DFT results

HSE predicts that Zn2GePbP4 (space group No. 82) has a calculated electronic band gap of 1.09 eV. HSE gives DyCo3B2 (space group No. 191) a calculated electronic band gap of 0.00 eV. HSE06@PBE gives ordered Zr0.75Hf0.25O2 (space group No. 25) (shear strain of +3% between the [100] and [010] directions) a calculated electronic band gap of 6.08 eV. HSE predicts that CaSn2S3 (space group No. 164) (at a pressure of 4.5 GPa) has a calculated electronic band gap of 0.68 eV. LDA gives CoAg (space group No. 166) (at a pressure of 8 GPa) a calculated electronic band gap of 0.00 eV. LDA gives Mn2InGe (space group No. 123) a calculated electronic band gap of 0.00 eV. DD-r2SCANH gives Sn2SiGeO8 (space group Pmma) a calculated electronic band gap of 4.69 eV. HSE06+D3(BJ) predicts that C10H10Br2N2 (space group No. 2) (at a pressure of 2 GPa) has a calculated electronic band gap of 2.13 eV. B1WC predicts that MgAs2O6 (space group No. 113) has a calculated electronic band gap of 1.75 eV. vdW-DF-C09 gives Ba2GeO2S2 (space group No. 11) a calculated electronic band gap of 2.84 eV. r²SCAN predicts that Cr2Ru3Rh3Hg4 (space group Pmmm) has a calculated electronic band gap of 0.00 eV. HSE06+D3(BJ) predicts that BiZnPTe (space group R-3m) has a calculated electronic band gap of 0.91 eV. HSE predicts that Nb5Si3 (space group I4/mcm) (-1.5% uniaxial strain along [100]) has a calculated electronic band gap of 0.00 eV. When unstrained Nb5Si3 (I4/mcm) is measured, the band gap is 0 eV (metallic, no gap). DD-RSH-CAM gives SrCaMg4O6 (space group No. 12) (+1.5% isotropic strain within the (001) plane) a calculated electronic band gap of 6.39 eV. LDA gives SrIr2O6 (space group No. 162) (+2.25% uniaxial deformation along [0001]) a calculated electronic band gap of 0.00 eV. DD-r2SCANH gives YWN3 (space group No. 15) (at a pressure of 5 GPa) a calculated electronic band gap of 3.67 eV. HSE predicts that MnFe2CoNi (space group Fmm2) (-1% uniaxial strain along [010]) has a calculated electronic band gap of 0.00 eV. HSE predicts that Ti8MnWCo2 (space group C2/m) has a calculated electronic band gap of 0.00 eV. DD-RSH-CAM predicts that layered perovskite Sr2Nb2O7 (space group No. 36) has a calculated electronic band gap of 5.53 eV. Measurements on Sr2Nb2O7 (Cmc21) find a band gap of 3.9 eV (layered perovskite). PBEsol+DMFT gives Mn2FeCoNi2 (space group No. 156) (shear strain of +4.5% between the [11-20] and [1-100] directions) a calculated electronic band gap of 0.00 eV. MN12-SX predicts that α-quartz GeO2 has a calculated electronic band gap of 5.23 eV. Measurements on it find a band gap of 6.6 eV (hexagonal, quartz type). GW (G0W0 from HSE06) predicts that ordered BeS0.5Te0.5 (space group No. 122) has a calculated electronic band gap of 3.54 eV. HSE predicts that ordered In0.8Ga0.2As (space group No. 82) has a calculated electronic band gap of 0.53 eV. Experimentally, In0.8Ga0.2As (alloy, F-43m) has a band gap of 0.51 eV (film, 300 K, direct; epitaxial single crystal on (100) GaAs, n = 1e17-1e18 cm-3, electroreflectance). WC predicts that KTlAu2I4 (space group I222) (-3.6% biaxial strain in the (010) plane, other dimensions held) has a calculated electronic band gap of 2.51 eV. BEEF-vdW gives Ru2Al2Co (space group No. 160) (in the Ru2Rh2Co lattice) a calculated electronic band gap of 0.00 eV. HSE predicts that Pt6Mn5Fe (space group No. 12) has a calculated electronic band gap of 0.00 eV. HSE gives Mo6Al7 (space group No. 166) (-2% uniaxial deformation along [0001]) a calculated electronic band gap of 0.00 eV. HSE predicts that Ca2GeAs2 (space group No. 36) (in the Ca2GeP2 lattice) has a calculated electronic band gap of 0.59 eV. sX-LDA predicts that ZnGeP2 (space group No. 39) has a calculated electronic band gap of 0.53 eV. As measured, ZnGeP2 (I-42d) has a band gap of 2.05 eV (experimental pseudodirect gap quoted from Landolt-Börnstein). HSE predicts that CdSbSe2Cl (space group C2/m) (on the lattice of CdSbS2Cl) has a calculated electronic band gap of 2.02 eV. mTASK predicts that SrBi2Se6 (space group No. 162) has a calculated electronic band gap of 0.00 eV. r²SCAN gives Pd3Ag2 (space group P4/mmm) (+1% biaxial strain in the (001) plane) a calculated electronic band gap of 0.00 eV.